First-principles data

double perovskite La₂NaO₆Os
functional: DFT (r2SCAN)
enthalpy of formation: -2.65 eV atom⁻¹

AsNa₂NbO₆ (Ima2, No. 46)
functional: DFT (r2SCAN)
bulk elastic modulus: 127 GPa

Cl₄Lu₂O (P4₂/n, No. 86)
functional: an estimate of Ce³⁺'s light (r²SCAN+U ΔSCF and a learned potential's force constants, scaled to measurement)
estimated Ce³⁺ 5d→4f emission energy: 3.41 eV

CuO₄Tc (P3₁21, No. 152)
functional: r²SCAN+U
net magnetic moment μ: 0.00 μB per atom